L12 ScPd$_{3}$ by PBEsol => mean atomic volume 15.3 Å³/atom [measured: volume 15.79 Å³/atom (diffraction)]
tetragonal silver indium telluride (AgInTe$_{2}$) [P4/mmm] by r2SCAN => longitudinal sound speed in the polycrystalline material 3.493 km/s, polycrystalline transverse sound velocity 1.830 km/s, Debye temperature from elastic constants 202.5 K [measured: AgInTe2 (I-42d): longitudinal speed of sound 3.12 km/s (at room temperature, by ultrasonic pulse-echo, on a polycrystal), transverse speed of sound 1.504 km/s (polycrystal, 295 K, ultrasonic pulse-echo); AgInTe2 (chalcopyrite, I-42d): Debye temperature 156 K (calorimetric, 0 K value, low-temperature specific heat)]
rhombohedral Co1 Mn1 Nb2 Sb2 [R3m] by SevenNet-0 (machine-learned potential) => lowest zone-center optical phonon frequency (negative if imaginary) 86.82 1/cm
rhombohedral Hf1 Pt1 Se6 Zr1 [R3] by mBJ => electron effective mass m* 0.79 mₑ
hexagonal Cu2 Ni1 Se3 [P-6m2] by r2SCAN => D(E) averaged from about 0.4 eV below to about 0.4 eV above E$_{F}$ 0.579 states/eV per atom, DOS spin polarization near E$_{F}$ -40.47 %, maximum local spin moment 0.847 μ_B
Al4PAs2Sb [Pmm2], +2.4% uniaxial strain along [100], other dimensions held by HSE06@PBE => calculated VBM–CBM gap 1.43 eV
CuFeSe2 [P-42m] by PBEsol => net magnetic moment μ 0.00 μB/atom
monoclinic Ge1 Si1 [Cm] by PBEsol0 => calculated smallest direct gap 2.187 eV
hexagonal manganese(II) telluride (MnTe) [P6$_{3}$/mmc], at 6 GPa by PBEsol => Fermi-surface average of v$_{F}$ 2.542 10⁵ m/s, maximum local spin moment 3.059 μ_B [measured: MnTe (NiAs type, P63/mmc) at ambient pressure: ordered moment 5 μB (for Mn)]
tetragonal Cu2 O2 Sr1 [I4$_{1}$/amd], -1% biaxial strain in the (110) plane by PBE+D4 => ΔE vs. the undeformed cell 1.285 meV atom⁻¹, average in-plane normal stress (+ tensile, − compressive) -1.388 GPa
tetragonal Br3 Cd2 Hg1 I3 [I-4m2], at 2 GPa by PW91 => calculated VBM–CBM gap 0.00 eV
cubic In3 N4 Zr1 [Pm-3m] by PBEsol => mean atomic volume 12.7 Å³/atom
tetragonal Au2 Br1 I1 [I4$_{1}$md] by PBE+D3(BJ) (remark: without LO-TO splitting) => ω$_{max}$(Γ) 221 1/cm
tetragonal O6 Pb1 Sr1 Ti2 [P4mm] by SevenNet-l3i5 (machine-learned potential) (remark: without LO-TO splitting) => ω$_{max}$(Γ) 769 1/cm
rhombohedral S8 Sn3 Zr1 [R-3m] by AM05 => calculated smallest direct gap 0.687 eV
tetragonal In1 N3 Sc2 [P4/mmm] by r2SCAN (remark: without LO-TO splitting) => ω$_{max}$(Γ) 638 1/cm